Computed values

crystal, space group, case, theory, remark, highest-frequency Γ mode without LO–TO splitting [1/cm], measured
magnesium orthogermanate, "Fd-3m, cubic", -, HSE06, without LO-TO splitting, 783, "highest zone-centre phonon = 777 cm⁻¹ (powder, Raman)"
ScBS3, C2/m, -, r²SCAN, without LO-TO splitting, 693, -
ordered Zn0.5Cd0.5O, "P4/mmm, tetragonal", -, PBEsol, without LO-TO splitting, 472, -
ordered ZrTiGe0.5Si0.5, "P4mm, tetragonal", +2% biaxial strain in the (001) plane, r²SCAN, without LO-TO splitting, 339, -
ScAl2CNO, "R-3m, rhombohedral", "+3% uniaxial strain along [11-20], other dimensions held", r²SCAN, without LO-TO splitting, 759, -
V4ZnC2Sb, "P-6m2, hexagonal", -, PBEsol, without LO-TO splitting, 697, -
ScTiN, "P-6m2, hexagonal", -, PBEsol, without LO-TO splitting, 617, -
tetragonal platinum(II) sulfide, -, "-2.4% biaxial strain in the (110) plane, other dimensions held", optB86b-vdW, without LO-TO splitting, 505, -
Ag2Zn, I4/mmm, -, optB88-vdW, doubtful: the differences between the cells may be largely numerical noise or rounding; without LO-TO splitting, 165, -
K2HOCl, P21/m, "+2% uniaxial strain along [001], other dimensions held", r²SCAN, without LO-TO splitting, 3775, -
K3Ta2BiO9, "P-3m1, trigonal", -, r²SCAN, without LO-TO splitting, 884, -
M-yttrium tantalate, "C2/c, monoclinic", +2% uniaxial strain along [100], PBEsol, without LO-TO splitting, 797, "unstrained YTaO4 (C2/c): highest zone-centre phonon = 825 cm⁻¹ (powder, Raman at room temperature)"
NiB4, R-3m, -1% biaxial strain in the (0001) plane, r²SCAN, without LO-TO splitting, 972, -
NiIn2, "Fm-3m, cubic", -, r²SCAN, without LO-TO splitting, 178, -
NiAlP, F-43m, -, LDA, without LO-TO splitting, 318, -
dinickel boride, "P-62m, hexagonal", -, PBEsol, without LO-TO splitting, 569, -
calcium arsenide, "P-3m1, trigonal", -, PBEsol, without LO-TO splitting, 221, -
MgBi2F8, "C2/m, monoclinic", -, SevenNet-l3i5 (machine-learned potential), without LO-TO splitting, 525, -
CoPtF6, R-3, -, HSE06, without LO-TO splitting, 629, -
CrB-type nickel monoboride, -, -4.5% uniaxial strain along [010], MACE-MPA-0 (machine-learned potential), without LO-TO splitting, 737, -
FeSbAs, "Pmn2_1, orthorhombic", -, PBEsol, without LO-TO splitting, 313, -
WTiMo2Te8, "Pmm2, orthorhombic", at 1.5 GPa, rVV10, without LO-TO splitting, 273, -
SrK2SiS3Se, P1, -, r²SCAN, without LO-TO splitting, 512, -
CsAcTeSe, "R3m, rhombohedral", -, r2SCAN+D3(BJ)-ATM, without LO-TO splitting, 133, -
YLaAl2O6, "R-3, rhombohedral", -, r²SCAN, without LO-TO splitting, 659, -
PdSn2, "Fm-3m, cubic", -, PBEsol, without LO-TO splitting, 142, -
Ti2MoC, C2/m, -, HISS, without LO-TO splitting, 659, -
SrAgBi, P63/mmc, -, MACE-MPA-0+D3(BJ) (machine-learned potential), without LO-TO splitting, 134, -
Ba2MgCu, "R3m, rhombohedral", -, PBEsol, without LO-TO splitting, 226, -
ordered GaP0.2As0.8, "R3m, rhombohedral", -, r²SCAN, without LO-TO splitting, 365, -
Ga2AlBAs4, P-42m, -, HSE06, without LO-TO splitting, 542, -
Ga2BP3, "Cmc2_1, orthorhombic", -, r²SCAN, without LO-TO splitting, 697, -